HSE06+D3 run on YHAt2 (P63/mmc) finished: calculated energy band gap = 3.27 eV
LDA run on orthorhombic GeMgPdPt (#47) finished: calculated energy band gap = 0.00 eV
HSE06 run on monoclinic HfNbSe₈Zr₂ (#12) finished: calculated energy band gap = 0.00 eV
HISS run on TiMnTe4 (P-3m1) finished: calculated energy band gap = 0.00 eV
HSE06 run on YNbO4 (P2/c) finished: calculated energy band gap = 5.05 eV; vs lab value: YNbO4 (monoclinic fergusonite, C2/c): band gap = 4.55 eV (powder, UV-vis diffuse reflectance)
PBEsol+SOC run on hexagonal GeN₂Sn (#194) finished: calculated energy band gap = 0.00 eV
HSE06 run on trigonal Hf₃MoSe₅Te₃ (#156) finished: calculated energy band gap = 0.00 eV
HSE06 run on monoclinic MgSe₇Y₄ (#8), uniaxial strain ∥ [010]: +2% finished: calculated energy band gap = 1.44 eV
HSE06 run on Cs3AgAuCl2Br3 (I4mm) finished: calculated energy band gap = 2.61 eV
PBEsol run on tetragonal CoGaPtTi (#119), pressure: 8 GPa finished: calculated energy band gap = 0.00 eV
r2SCAN run on zinc-blende ZnTe, +2.25% [110]/[001] shear strain finished: calculated energy band gap = 1.72 eV; vs lab value: unstrained ZnTe (zinc blende, F-43m): band gap = 2.25 eV
PBEsol run on HfIrAl (F-43m) finished: calculated energy band gap = 0.00 eV
HSE06 run on rhombohedral Ba₂O₆SnZr (#148) finished: calculated energy band gap = 5.94 eV; vs lab value: BaZr0.5Sn0.5O3 (alloy, Pm-3m): band gap = 4.2 eV (UV-vis diffuse reflectance at room temperature)
GW (G0W0@PBEsol) run on orthorhombic GeLi₂S₂Se₂Sn (#42) finished: calculated energy band gap = 2.30 eV
r2SCAN run on trigonal Mg₂Sb₂Sr (#164) finished: calculated energy band gap = 1.33 eV
PBEsol run on rhombohedral germanium carbide (#166), -1.5% isotropic strain within the (0001) plane finished: calculated energy band gap = 0.20 eV
r2SCAN-L run on cubic CoGeSn (#216) finished: calculated energy band gap = 0.00 eV
RS-DDH run on triclinic HfS₂Se₂Zr (#1) finished: calculated energy band gap = 1.26 eV
HSE06 run on hexagonal Ge₂Nb₃SiTi₃ (#189) finished: calculated energy band gap = 0.00 eV
WC run on SrCdNBr (R-3m) finished: calculated energy band gap = 0.95 eV
LDA run on rhombohedral B₂CaHfO₆ (#167) finished: calculated energy band gap = 5.10 eV
HSE06 run on tetragonal Ir₂PtTi₃ (#123), +1.2% isotropic strain within the (001) plane finished: calculated energy band gap = 0.00 eV
B3PW91 run on tetragonal CdKO₂Rb (#107) finished: calculated energy band gap = 3.41 eV
vdW-DF2 run on orthorhombic Br₄KPdRb (#47), pressure: 6 GPa finished: calculated energy band gap = 0.57 eV